DFT results

rhombohedral ZnHfO₃ (space group R3̄), pressurized to 6 GPa; mBJ (remark: doubtful); hole conductivity effective mass (directional harmonic mean) 1.950 mₑ
orthorhombic Ba₂CaV₂O₇ (space group Cmc2₁); r2SCAN; calculated k-mesh bandgap (can be wider than the actual bandgap, values under 0.1 eV given as 0) 0.12 eV
tetragonal RhCo₃Ni₂Ga₆ (space group I4/mmm), under biaxial strain of +3% in the (110) plane; r2SCAN; density of electronic states g(E) within roughly 0.4 eV on either side of the Fermi level 0.345 states/eV per atom; spin polarisation of the electronic states near the Fermi level 5.73 %; largest single-site spin moment (m_max) 1.205 Bohr magnetons; strain energy per atom 12.98 meV atom⁻¹; mean in-plane stress σ_∥ (positive = tensile) 5.803 GPa
hexagonal YFe₂C₆ (space group P6/mmm), constrained to the YFe₂O₆ lattice; PBEsol; avg. NN distance r_NN 1.722 Å; mean bond length between the C site and its 2 nearest neighbours 1.815 Å
NiZn2In (space group P63/mmc); r2SCAN; E_f -0.09 eV/atom
W2Ru (space group P-3m1), on the lattice of V2Ru; MACE-MPA-0 (machine-learned potential); shear modulus (VRH average) 130.3 GPa; Hill Young's modulus E_H 360.9 GPa; elastic constant C11 769.2 GPa; elastic constant C12 418.4 GPa; elastic constant C13 374.4 GPa; elastic constant C33 813.5 GPa
C8H12P4 (space group P-1), at 1.5 GPa; rVV10 (remark: doubtful); hole conductivity effective mass (directional harmonic mean) 1.173 mₑ
orthorhombic EuZnIn (space group Imm2), under biaxial strain of +1.6% in the (001) plane, other dimensions fixed; PBEsol; magnetic moment 2.33 Bohr magnetons per atom [measured: unstrained EuZnIn (alloy, Imma): saturation moment per atom 2.333 μB (in a saturating field, 5 K, magnetisation)]
triclinic ScPS₄ (space group P1̄), under biaxial strain of -2.25% in the (001) plane; r²SCAN+D3(BJ); cell volume per atom 21.1 Å3/atom
Ag3Al5 (space group Cm); PET-MAD-S 1.6 (machine-learned potential); bulk modulus 90 GPa
half-Heusler TiCoAs (space group F-43m); PET-OMat-S (machine-learned potential); aggregate compressional wave velocity V_P 6.199 km/s; S-wave velocity of the polycrystalline material 3.439 km/s; elastic Debye temperature θ_D 465.6 K
orthorhombic La₃Rh₄Ge₄ (space group Immm), under biaxial strain of +1.5% in the (001) plane; r2SCAN; density of electronic states g(E) within roughly 0.4 eV on either side of the Fermi level 0.560 states/eV per atom; strain energy per atom 4.825 meV atom⁻¹; mean in-plane stress σ_∥ (positive = tensile) 2.479 GPa